According to r2SCAN+SOC, the (110) surface plane of Ag1 Rh2 Zn3 [#123] (8.6 Å thick layer) has a surface energy of 1.56 J/m2.
At the MACE-MPA-0 (machine-learned potential) level, Cu2Ni5 [C2/m] shows a B0 of 175 GPa.
According to DFT (PBEsol), a Ni_Zn center (12-fold site) in C14 TiZn2 [#194] (1-in-24 replacement) has a D(E) averaged from about 0.4 eV below to about 0.4 eV above EF of 0.730 states/eV per atom, a spin polarization ratio near the Fermi energy of -7.95 %, a net spin magnetization integrated over the cell of 14.3 μB and a largest local magnetic moment (spin contribution) of 1.026 μB.
According to DFT (PBEsol), the (010) surface plane of As1 Cd1 Ge1 P1 [#9] (16.5 Å thick layer) has an EA of 4.46 eV.
According to r2SCAN meta-GGA, a Sb_Si center (site 5 of 10) in C1 Si5 [#8] (dopant: Sb, 3.33%) has a D(E) averaged from about 0.4 eV below to about 0.4 eV above EF of 0.086 states/eV per atom.
According to DFT (PBEsol), AgVF6 [C2/m] has a calculated widest DOS gap near the Fermi level EF of 1.059 eV and a calculated HOMO-LUMO gap of 1.059 eV.
According to r2SCAN meta-GGA, the (100) surface plane of Cu2 Hf1 Pd5 [#139] (6.0 Å thick layer) has a surface energy of 1.89 J/m2.
According to PET-OMat-S (machine-learned potential), Hf4Cu4Ge2Si2Bi3Sb [Fmm2] has a S-wave velocity of the polycrystalline material of 1.766 km s⁻¹ and an elastic-constant Debye temperature TD of 219.9 K.
According to DFT-LDA, Bi substituting for Ca (site 1 of 3) in breyite (CaSiO3) [P-1] (1 in 6) (remark: doubtful: it includes the strain energy of another functional's geometry) has an energy of substitution of 7.23 eV.
At the DFT (PBEsol) level, Ba2 O3 Pd1 [#71] shows a calculated E_gap of 0.00 eV.
According to r2SCAN meta-GGA, a Re_V center in A15 V3Au [#223] (1-in-24 replacement) (remark: doubtful: the cells may be in different spin or electronic states, so their differences needn't come from the stated change) has an energy of substitution of -0.76 eV.
At the r2SCAN meta-GGA level, the (10-10) surface plane of Fe2 Mg1 [#194] (12.4 Å thick layer) shows an electron work function of 3.84 eV.
According to DFT (PBEsol), a Nb_Sn center in hexagonal Ti3Sn (1-in-6 replacement) has a D(E) averaged from about 0.4 eV below to about 0.4 eV above EF of 1.220 states/eV per atom.
According to r2SCAN+rVV10, a neutral O vacancy (5-fold site) in Li2BaMnV2O8 [P-3] (42-atom cell) (remark: doubtful: the run may have ended in a false, metastable or unconverged electronic or spin state) has a net spin magnetization integrated over the cell of 17 μB and a largest local magnetic moment (spin contribution) of 4.209 μB.
According to r2SCAN+rVV10, the (100) surface plane of β-BiFeO3 [#62] (8.3 Å thick layer) (remark: not the ground state; doubtful: the result may have an error that comes from the set-up or the analysis) has a largest local magnetic moment (spin contribution) of 4.046 μB.
At the MACE-MPA-0 (machine-learned potential) level, Cu1 Ga3 La1 [#42] shows a VRH shear modulus G of 43.45 GPa, an E_VRH of 108.2 GPa, an elastic constant C11 of 120.7 GPa, an elastic constant C12 of 28.92 GPa, an elastic constant C13 of 56.48 GPa and an elastic constant C33 of 115.3 GPa.
At the OFR2 level, a Cl_Te center in NiAs-type MgTe [#194] (1-in-36 replacement) (remark: doubtful: it includes the strain energy of another functional's geometry) shows an energy of substitution of -0.12 eV.
According to optPBE-vdW, the (001) surface plane of Cu1 Mn1 Sr1 Te3 [#11] (9.0 Å thick layer) has an electron work function of 5.13 eV.
According to HSE06 hybrid DFT, the (0001) surface plane of Ca8 Pd6 Sr1 [#148] (12.0 Å thick layer) (remark: doubtful: it includes the strain energy of another functional's geometry) has a surface energy of 0.47 J/m2.
At the PBEsol0 level, HfZrTiPtS8 [P2/m] shows a median ħω of optical transitions of 4.997 eV.
According to HSE06@PBE, a sheet of BiTeCl [P63mc] (2 layers) has a calculated E_gap of 1.62 eV. Experimentally, bulk BiTeCl (polar hexagonal layered, P63mc) has a band gap of 0.7 eV (optical spectroscopy).
At the HSE06 hybrid DFT level, a neutral V_S center (next to 1 Hg and 3 Zn) in Cd1 Hg2 S6 Zn3 [#156] (48 atoms/cell) shows a calculated widest DOS gap near the Fermi level EF of 1.580 eV and a calculated HOMO-LUMO gap of 1.580 eV.
At the r2SCAN meta-GGA level, Cu2 Ga4 Ni1 Sr1 [#166] shows a D(E) averaged from about 0.2 eV below to about 0.2 eV above EF of 0.339 states/eV per atom.
According to optPBE-vdW, the (10-10) surface plane of Ge2 Ni6 Si1 [#189] (5.6 Å thick layer) (remark: doubtful: it includes the strain energy of another functional's geometry) has a surface energy of 1.64 J/m2.